DFT results

We ran DFT (r2SCAN) on monoclinic Al2InAs3 in Cc, #9 and found that its lattice parameter a is 7.112 Å, its b is 12.35 Å and its unit-cell parameter c is 7.108 Å.

When Sn substituting for As in K2CaMgAs2 in P-4m2 (1 in 8) is calculated with DFT-LDA (remark: doubtful: it includes the strain energy of another functional's geometry), the substitution energy E_sub is 2.05 eV.

We ran DFT-LDA on orthorhombic ordered W0.625Mo0.375 in Pmm2, #25 and found that its electronic DOS in a window of about ±0.4 eV centered on the Fermi energy is 0.553 states/eV per atom.

We ran DFT (PBEsol) on a tellurium substitutional on selenium (5-fold site) in triclinic BiBaSe3 in P-1, #2 (1 in 18) and found that its computed widest band gap in the vicinity of the Fermi level is 0.935 eV and its computed occupied-unoccupied gap is 0.935 eV. In experiments on undoped BiBaSe3 (orthorhombic BiBaSe3 type, P212121), the band gap is 0.9 eV (powder, 300 K, diffuse reflectance).

We ran BEEF-vdW on the (010) surface plane of monoclinic Mo5Nb in C2/m, #12 (6.7 Å film) and found that its vacuum work function is 4.82 eV.

When FeSi-type osmium monosilicide in P213, #198 is calculated with DFT (PBEsol) (remark: doubtful: two programs disagree under PBEsol), the optical constant k at λ = 589 nm is 1.923 and the n(193 nm) is 3.360.

When a neutral vacant aluminum site (site 2 of 3) in tetragonal Al5Ru6Ti in I4/mmm, #139 (24-atom cell, from the pure elements) is calculated with vdW-DF-cx (remark: doubtful: it includes the strain energy of another functional's geometry), the formation energy E_f is 4.52 eV.

When a bismuth substitutional on germanium (site 1 of 5) in monoclinic Sn3Si5C3Ge5 in Pm, #6 (1 in 10) is calculated with r2SCAN+SOC, the electronic DOS in a window of about ±0.4 eV centered on the Fermi energy is 0.136 states/eV per atom.

When tetragonal ordered Zr2.5Ti0.5Pd5 in I4mm, #107 is calculated with DFT (PBEsol) (remark: doubtful: the cell and its end members may not have kept one structure), the E_mix (ref. Ti3Pd5 and Zr3Pd5, both P4/mmm) is 4.779 meV per atom.

When Ag2CdSiS3Se in Cm is calculated with hybrid DFT (HSE06), the computed E_g (direct) is 1.999 eV and the directionally averaged hole effective mass (harmonic mean) is 0.847 m_0.

When a neutral vacant aluminum site (14-fold site) in tetragonal Al6Ni2CoRu3 in I4/mmm, #139 (24-atom cell) is calculated with hybrid DFT (HSE06), the electronic DOS in a window of about ±0.4 eV centered on the Fermi energy is 0.266 states/eV per atom.

When an iron substitutional on antimony in rhombohedral Sb2Se2Te in R-3m, #166 (1 in 14) is calculated with SCAN+rVV10, the total spin magnetic moment of the cell is 5 μ_B and the maximum local spin moment is 3.588 μ_B.